At the DFT-PBEsol level, Mg3Al2N4 (space group C2/c, no. 15) shows a calculated electronic band gap of 2.78 eV.

According to DFT-r2SCAN, SrSnS2 (space group P2_1/c, no. 14) (on the lattice of BaSnS2) has a mean nearest-neighbor separation of 2.728 angstrom and an average distance from the Sr site to its 6 nearest neighbors of 3.147 angstrom.

At the DFT-PBE level, K2ZrMoO6 (space group P4/mmm, no. 123) (at 4 GPa) shows a DOS near EF (about ±0.2 eV) of 0.114 states/eV per atom.

At the DFT-PBE level, γ-cobalt(II) orthosilicate (+2% uniaxial strain along [001]) shows a DOS near EF (about ±0.4 eV) of 0.600 states/eV per atom, a spin polarization near EF of -97.79 %, a largest on-site spin moment of 2.594 μB, a strain energy per atom of 2.380 meV per atom and an applied uniaxial stress (σ > 0 for tension) of 4.050 GPa. Measurements on unstrained Co2SiO4 (Pnma) find an ordered moment of 3.35 μB (single crystal, for Co, Co2 site (4c), neutron diffraction).

At the DFT-PBEsol level, BaPbTi2O6 (space group Amm2, no. 38) (+1.5% biaxial strain in the (001) plane) shows a cell length a of 7.967 angstrom, a lattice parameter b of 5.720 angstrom, a c of 5.643 angstrom, a density ρ of 6.926 g/cm³, a mean nearest-neighbor separation of 2.032 angstrom and a shortest Ti–neighbor distance in the first coordination shell of 1.856 angstrom.

According to revPBE+D3(BJ), indium(II) sulfide (space group C2/m, no. 12) (+0.5% biaxial strain in the (001) plane) has a min. optical phonon freq. at Γ (imag. as negative) of 46.74 cm-1.

According to r²SCAN+D3(BJ), orthorhombic silicon diphosphide (space group Pbam, no. 55) (+3% shear strain between [010] and [001]) has a harmonic mean of the directional hole effective masses of 0.692 m_0, a strain energy per atom of 0.316 meV per atom and a stress in shear of 0.158 GPa.

According to HSE06@PBE, β-pearl ash (space group C2/c, no. 15) has a calculated Eg (direct) of 5.849 eV.

At the DFT (LDA) level, NbW4 (space group Fmmm, no. 69) (-3% uniaxial strain along [010], other dimensions held) shows a DOS near EF (about ±0.2 eV) of 0.416 states/eV per atom.

At the DFT-PBEsol level, GaIn3N4 (space group P3m1, no. 156) (+1.8% shear strain between [11-20] and [0001]) shows a mean nearest-neighbor separation of 2.071 angstrom, a shortest N–neighbor distance in the first coordination shell of 1.928 angstrom and a largest N–ligand distance in the first coordination shell of 2.178 angstrom.

According to DFT (LDA), MnPtNi2 (space group Pmm2, no. 25) (+1% biaxial strain in the (001) plane) has a net magnetic moment μ of 1.17 μB/atom.

At the DFT-PBEsol level, B2 MgSc (space group Pm-3m) (started as CsCl type) shows a DOS near EF (about ±0.4 eV) of 1.107 states/eV per atom and a total energy with respect to the CuPt structure type of -56.77 meV per atom.

At the DFT-PBE level, AuPdSn2 (space group P-31m, no. 162) (at 2 GPa) shows a V/N of 21.8 Å³/atom.

At the PET-OMat-S (machine-learned potential) level, W2IrAg (space group Pmm2, no. 25) shows a min. optical phonon freq. at Γ (imag. as negative) of 73.65 cm-1.

At the DFT-PBE level, MnFeSn4 (space group I422, no. 97) shows a V/N of 19.6 Å³/atom.

At the MACE-MPA-0 (machine-learned potential) level, Te2SnO6 (space group P2_1/c, no. 14) shows a min. optical phonon freq. at Γ (imag. as negative) of 48.00 cm-1.

According to DFT-r2SCAN, zirconium orthogermanate (space group Pmn2_1, no. 31) (-1.5% biaxial strain in the (100) plane) has a largest Zr–ligand distance in the first coordination shell of 2.114 angstrom and a lattice strain perpendicular to the (100) planes of 1.155 %.

At the DFT-r2SCAN level, BaSrFe4Se6 (space group Amm2, no. 38) (spins ferromagnetic) shows a DOS near EF (about ±0.4 eV) of 0.375 states/eV per atom, a spin polarization near EF of 0.72 % and a largest on-site spin moment of 3.164 μB.

According to rigid-ion Morse (force field), rutile stannic oxide has a V/N of 12.0 Å³/atom. Measurements on SnO2 (P42/mnm) find a volume of 11.92 Å³/atom (diffraction).

According to rigid-ion Morse (force field), Al2SiO5 (space group C2/c, no. 15) has a V/N of 8.5 Å³/atom. Experiment gives Al2SiO5 (P-1) a volume of 9.19 Å³/atom (diffraction).

At the AM05 level, W3O8 (space group Cmmm) (-0.75% biaxial strain in the (001) plane) shows a DOS near EF (about ±0.4 eV) of 0.305 states/eV per atom, a strain energy per atom of 2.961 meV per atom and an average of the two in-plane principal stresses (tension taken as positive) of -6.008 GPa.

At the PBE+D3(BJ) level, W3MoSe4Te4 (space group Cm) (-0.8% biaxial strain in the (100) plane) shows a largest Mo–ligand distance in the first coordination shell of 2.698 angstrom and a lattice strain perpendicular to the (100) planes of 0.361 %.

According to DFT-PBEsol, MgIn2SnO6 (space group P-6m2, no. 187) has an E_f of -1.76 eV per atom.

At the DFT-PBEsol level, scandium orthoaluminate (space group C2/m, no. 12) (+3% biaxial strain in the (001) plane) shows a calculated electronic band gap of 4.08 eV.